{"compound": "Mg2AgAlTe4", "space_group": "I-42m, No. 121", "method": "PET-OMAD-S (machine-learned potential)", "lowest ω_opt(Γ) (< 0 if imaginary) [cm-1]": 40.36}
{"compound": "LiCuSO4", "space_group": "I-4, No. 82", "method": "TASK", "CBM effective mass [mₑ]": 0.62}
{"compound": "MgScPt2Ga2", "space_group": "P-3m1", "method": "PET-MAD-S 1.6 (machine-learned potential)", "enthalpy of formation [eV atom⁻¹]": -0.93}
{"compound": "Rb2LiCrI6", "space_group": "P-3m1, No. 164", "method": "HSE", "calculated band gap [eV]": 1.90}
{"compound": "Ta8Co2AlGa", "space_group": "P422", "method": "HSE", "atomic volume [Å³ per atom]": 16.2}
{"compound": "MnCo3Pd2Ni2", "space_group": "P-4m2, No. 115", "method": "PET-OMat-S (machine-learned potential)", "GH [GPa]": 69.20, "Hill-averaged Young's modulus [GPa]": 181.2, "elastic stiffness coefficient c11 [GPa]": 208.4, "elastic stiffness coefficient c12 [GPa]": 137.4, "elastic stiffness coefficient c13 [GPa]": 131.4, "elastic stiffness coefficient c33 [GPa]": 208.1}
{"compound": "Ca3PdCu", "space_group": "P21/m", "method": "PET-OMAD-S (machine-learned potential)", "lowest ω_opt(Γ) (< 0 if imaginary) [cm-1]": 59.93}
{"compound": "MnCo3Al2Ga2", "space_group": "P4/mmm, No. 123", "system": "ordering with P4/mmm symmetry, 25% of pairs unlike", "method": "GGA-PBEsol", "net magnetization [μ_B/atom]": 0.26}
{"compound": "C2CuN2Se2", "space_group": "C2/m, No. 12", "method": "r2SCAN+D3(BJ)", "enthalpy of formation [eV atom⁻¹]": 0.44}
{"compound": "Ta2Cr3C2N3", "space_group": "P3m1, No. 156", "system": "at the lattice parameters of Ta2Mo3C2N3", "method": "r²SCAN", "calculated band gap [eV]": 0.00}
{"compound": "B3AlAs4", "space_group": "Amm2", "method": "LDA", "calculated band gap [eV]": 0.41}
{"compound": "LuCr2AlO6", "space_group": "R3, No. 146", "system": "at the lattice parameters of ScCr2AlO6", "method": "HSEsol", "elastic stiffness coefficient c44 [GPa]": 137.8, "largest local magnetic moment (spin contribution) [Bohr magnetons]": 2.558, "νH": 0.312, "vL (polycrystal) [km/s]": 7.779, "aggregate shear-wave velocity VS [km/s]": 4.063, "ΘD (elastic) [K]": 636.6}
{"compound": "La2ZrSn2", "space_group": "Immm, No. 71", "method": "r²SCAN", "density of states within about 0.2 eV of the Fermi energy [states/eV per atom]": 0.861, "GH [GPa]": 36.67, "Hill-averaged Young's modulus [GPa]": 92.44, "νH": 0.260, "vL (polycrystal) [km/s]": 4.145, "aggregate shear-wave velocity VS [km/s]": 2.360}
{"compound": "Ag3Cu4", "space_group": "I4/mmm", "system": "-3% biaxial strain in the (001) plane, other dimensions held", "method": "r²SCAN", "density of states within about 0.2 eV of the Fermi energy [states/eV per atom]": 0.276, "strain energy per atom [meV per atom]": 22.74, "avg. in-plane stress (+ = tension) [GPa]": -9.029}
{"compound": "NaLaSi2O6", "space_group": "P4/mmm, No. 123", "method": "GGA-PBEsol", "lowest ω_opt(Γ) (< 0 if imaginary) [cm-1]": 156.1}
{"compound": "ilmenite-type MgGeO3", "space_group": "R-3", "lab value": "density = 4.97 g/cm³ (ilmenite), a = 4.932, c = 13.723 Å (ilmenite, 40 K, X-ray powder diffraction)", "method": "r2SCAN+D3(BJ)", "mass density [g/cm^3]": 5.015, "average nearest-neighbor distance ⟨dNN⟩ [Å]": 1.891, "a [Å]": 4.931, "lattice parameter c [Å]": 13.67, "minimum distance from Mg to any other atom [Å]": 2.009}
{"compound": "MgHgSe2", "space_group": "P-4m2, No. 115", "method": "GGA-PBEsol", "mass density [g/cm^3]": 5.770, "average nearest-neighbor distance ⟨dNN⟩ [Å]": 2.604, "a [Å]": 4.296, "lattice parameter c [Å]": 11.94, "average distance from the Mg site to its 4 nearest neighbors [Å]": 2.577}
{"compound": "Y4C3", "space_group": "I-43d, No. 220", "method": "r²SCAN", "enthalpy of formation [eV atom⁻¹]": -0.47}
{"compound": "Ir8Li3ZnGe4", "space_group": "I4/mmm", "method": "MACE-MPA-0 (machine-learned potential)", "enthalpy of formation [eV atom⁻¹]": -0.22}
{"compound": "Hg2Zn2STe3", "space_group": "R3m", "method": "Stillinger-Weber (force field)", "elastic stiffness coefficient c44 [GPa]": 17.77, "νH": 0.357, "vL (polycrystal) [km/s]": 3.258, "aggregate shear-wave velocity VS [km/s]": 1.537, "ΘD (elastic) [K]": 169.1}
{"compound": "Ba5AgZn4", "space_group": "P4/mmm, No. 123", "method": "GGA-PBEsol", "density of states within about 0.2 eV of the Fermi energy [states/eV per atom]": 0.883, "GH [GPa]": 14.95, "Hill-averaged Young's modulus [GPa]": 37.42, "elastic stiffness coefficient c11 [GPa]": 39.85, "elastic stiffness coefficient c12 [GPa]": 16.53, "elastic stiffness coefficient c13 [GPa]": 18.75}
{"compound": "LiTaO3", "space_group": "Fd-3m, No. 227", "lab value": "LiTaO3 (trigonal, R3c): density = 7.45 g/cm³ (single crystal, 298 K)", "method": "r²SCAN", "mass density [g/cm^3]": 5.688, "average nearest-neighbor distance ⟨dNN⟩ [Å]": 2.097, "a [Å]": 10.33, "average distance from the Li site to its 6 nearest neighbors [Å]": 2.586}
{"compound": "Zr6Ge2N", "space_group": "P-31m, No. 162", "method": "OFR2", "density of states within about 0.2 eV of the Fermi energy [states/eV per atom]": 0.753}
{"compound": "Sc4CoAu2Ga", "space_group": "R-3m", "method": "AM05", "remark": "doubtful: it includes the strain energy of another functional's geometry", "enthalpy of formation [eV atom⁻¹]": -0.61}
{"compound": "beta-KrF2", "space_group": "P42/mnm", "system": "at 3 GPa", "method": "r2SCAN+D3(BJ)", "CBM effective mass [mₑ]": 0.87}
{"compound": "Cd2HgTe3", "space_group": "P3m1, No. 156", "method": "LDA", "remark": "doubtful: the gap is so narrow that the bands may be crossed or inverted", "calculated band gap [eV]": 0.06}
{"compound": "TaNiPt", "space_group": "C2/m, No. 12", "system": "(001)-plane biaxial strain: +1%", "method": "r²SCAN", "a [Å]": 4.742, "b-axis lattice constant [Å]": 8.324, "lattice parameter c [Å]": 9.079, "mass density [g/cm^3]": 16.12, "average nearest-neighbor distance ⟨dNN⟩ [Å]": 2.578, "distance from tantalum to the closest atom in its first coordination shell [Å]": 2.501}
{"compound": "Hf2Mo", "space_group": "C2/m, No. 12", "method": "GGA-PBEsol", "enthalpy of formation [eV atom⁻¹]": -0.05}
{"compound": "W3Si2", "space_group": "P4/mbm, No. 127", "method": "r2SCAN+SOC", "atomic volume [Å³ per atom]": 14.3}
{"compound": "Ti5Rh4Al", "space_group": "P4/mmm", "method": "r²SCAN", "mass density [g/cm^3]": 7.495, "average nearest-neighbor distance ⟨dNN⟩ [Å]": 2.679, "a [Å]": 3.198, "lattice parameter c [Å]": 14.68, "average distance from the Rh site to its 14 nearest neighbors [Å]": 2.868}
{"compound": "Sr2Rh2GeSi", "space_group": "P4mm, No. 99", "system": "(001)-plane biaxial strain: -3%", "method": "r²SCAN", "εzz (z normal to the (001) plane) [%]": 3.532}
{"compound": "Sc5Pb4", "space_group": "C2/m, No. 12", "method": "rVV10", "density of states within about 0.2 eV of the Fermi energy [states/eV per atom]": 0.780}